Calculated properties

## RuPd2NiSi4 (Pm, no. 6), uniaxial strain ε = +1.2% along [100]
DFT (PBE) results
volume per atom: 14.1 Å^3/atom

## 4H-copper (P63/mmc, no. 194)
AM05 results
volume per atom: 11.2 Å^3/atom
measured: Cu (Fm-3m): volume = 11.50 Å³/atom (diffraction)

## FeAlO3 (R32, no. 155), at a pressure of 2 GPa
rigid-ion Morse (force field) results
volume per atom: 8.8 Å^3/atom
measured: FeAlO3 (Pna21) at ambient pressure: volume = 9.85 Å³/atom (298 K, diffraction)

## TaAs (tantalum arsenide) (I41md, no. 109)
MS2 results
volume per atom: 17.0 Å^3/atom

## B2PSb (R3m, no. 160), at a pressure of 8 GPa
DFT-LDA results
volume per atom: 13.5 Å^3/atom

## HfCO4 (Pmmm, no. 47), at a pressure of 5 GPa
DFT (PBEsol) results
volume per atom: 9.7 Å^3/atom

## InGa3Se4 (P3m1, no. 156), uniaxial strain ε = +2.4% along [11-20]
PBE+D3(BJ) results
volume per atom: 25.8 Å^3/atom

## Bi2Te3 (bismuth telluride) (R-3m, no. 166), biaxial ε∥ = -1.5%, (0001) plane
PET-OMat-S+D3(BJ) (machine-learned potential) results
volume per atom: 33.5 Å^3/atom
measured: unstrained Bi2Te3 (R-3m): volume = 33.95 Å³/atom (diffraction)